- monoclinic YAu in P2₁/m: HSE06 density of states within about 0.4 eV of the Fermi level 0.584 states/eV per atom
- Sc4CS3 in Cmmm: PBEsol formation energy -1.75 eV per atom
- monoclinic AgBiW₂O₈ in C2/m, neutral Hᵢ defect, simulation box of 24 atoms: PBEsol (remark: doubtful: the result may have an error that comes from the set-up or the analysis) largest spin moment on one atom 0.311 μB
- trigonal InGeS₃ in P-31m, isolated sheet, layer count 1: r2SCAN+D3(BJ) cleavage energy 0.27 J/m²
- tetragonal Ti₂TaSn in P4/mmm: LDA density of states within about 0.4 eV of the Fermi level 0.870 states/eV per atom
- monoclinic Co₄Fe₄PdPt₃Ni₄ in C2/m: PBEsol+DMFT largest lasting moment of a d shell in the paramagnet 2.486 μB, largest instantaneous moment of a d shell 2.733 μB
- Nb3W2Mo4 in P-3m1, V substituting for Mo (next to 4 Nb and 4 W), 1 in 16: r²SCAN lattice constant a 4.510 Å, lattice constant c 8.321 Å, mean distance from the doped site to its 8 nearest neighbours 2.743 Å, change in volume per atom -0.397 %
- monoclinic In₂GaAl₅N₈ in Cm, neutral Va_N defect (site 3 of 8), simulation box of 32 atoms: r²SCAN (remark: doubtful: the moment doesn't fit the electron count, so bands are partly filled on this k-mesh) computed widest gap near the Fermi level 2.137 eV, computed gap between filled and empty levels 0.000 eV
- monoclinic YInI₆ in C2, isolated sheet, 2-layer slab: r²SCAN electron affinity 4.60 eV
- monoclinic Ba₃Pd₂Zn₄(001) surface in C2/m, film 8.8 angstroms in thickness: r2SCAN+SOC computed band gap 0.00 eV
- hexagonal Mg₁₄MnBi in P-6m2, neutral Mn_Mg defect (next to 12 Mg), simulation box of 32 atoms: PBEsol+DMFT largest lasting moment of a d shell in the paramagnet 3.604 μB, largest instantaneous moment of a d shell 3.690 μB
- VP₄, thin film exposing the (001) face, ~8 Å thick, outermost P replaced by As: MGGAC density of states within about 0.2 eV of the Fermi level 0.425 states/eV per atom
- monoclinic Sr₃Au₂Sn₃Pb in Cm: PBEsol mean distance from Sn to its 3 nearest neighbours 2.851 Å, mean distance from Pb to its 3 nearest neighbours 2.887 Å
- WPO5 in C2/c, N substituting for O (site 1 of 3), 1 in 20: HSE12 density of states within about 0.4 eV of the Fermi level 0.175 states/eV per atom
- hexagonal MgMnZn₄Se₆ in P-6: r²SCAN magnetic moment 0.42 μB per atom
- tetragonal Ta₂IrRu₅Si₄ in I4/mmm: HISS density of states within about 0.4 eV of the Fermi level 0.373 states/eV per atom, energy of mixing from TaRu3Si2 and TaIr3Si2 in the P4/mmm structure -15.90 meV/atom
- hexagonal BaTiO₃ in P6₃/mmc, Ru_Ti defect (site 1 of 2), substituted fraction x = 1/6: PBEsol net spin moment of the cell 2.001 μB, largest spin moment on one atom 1.324 μB
- monoclinic AlAsO₄ in P2₁: PBEsol volume 16.7 Å³ per atom; vs experiment: AlAsO4 (P3121): volume = 13.63 Å³/atom (293 K, diffraction)
- Ca2Pb in Pnma, (100) surface, 14.7 Å film: HSE06 computed smallest direct gap 0.876 eV; vs experiment: bulk Ca2Pb (PbCl2 type, Pnma): band gap = 0.46 eV
- LN-type ZnTiO₃: r2SCAN+rVV10 computed widest gap near the Fermi level 3.267 eV, computed gap between filled and empty levels 3.267 eV; vs experiment: ZnTiO3 (R-3): band gap = 3.06 eV
- monoclinic In₂Te(001) surface in C2/m, film 12.4 angstroms in thickness: mBEEF (remark: doubtful: it includes the strain energy of another functional's geometry) surface energy -0.16 J/m²
- orthorhombic La₄H₃FCl₈ in Imm2: r2SCAN+D3(BJ) volume 23.1 Å³ per atom
- Ru9Ir5 in P3m1, Cu substituting for Ir (site 2 of 5), 6.67% Cu: HSE06 density of states within about 0.4 eV of the Fermi level 0.693 states/eV per atom
- orthorhombic TiBi₂(010) surface in Fddd, film 10.1 angstroms in thickness: LDA computed band gap 0.00 eV
- orthorhombic MoBiO₄ in Pnc2: PBEsol formation energy -1.65 eV per atom
- orthorhombic Ag₂SnS₂Te in Cmc2₁: PET-OMAD-S+D3(BJ) (machine-learned potential) shear modulus (Hill average) 10.64 GPa, Young's modulus (Hill average) 30.02 GPa, Poisson's ratio (Hill average) 0.410, longitudinal speed of sound in a polycrystal 3.479 km/s, transverse speed of sound in a polycrystal 1.359 km/s, elastic Debye temperature 156.3 K
- Ca3AuSn3Ge2 in P31m: SCAN density of states within about 0.4 eV of the Fermi level 0.374 states/eV per atom
- monoclinic In₂ZrSe₃ in P2₁/m, S_Se defect (3-fold site), substituted fraction x = 1/12: rVV10 computed gap between filled and empty levels 0.089 eV
- rhombohedral MgTe in R-3m, isolated sheet, 2-layer slab: r2SCAN+D3(BJ) cleavage energy 0.22 J/m²
- monoclinic Sc₇GaN₈ in C2/m: r2SCAN+rVV10 computed widest gap near the Fermi level 0.588 eV, computed gap between filled and empty levels 0.588 eV
- orthorhombic Ta₃V₂Ni in Cmmm: HSE06 (remark: doubtful: it includes the strain energy of another functional's geometry) formation energy -0.05 eV per atom
- Ba3Ga2Si4 in C2/m, (110) surface, 7.9 Å film: r²SCAN work function 3.21 eV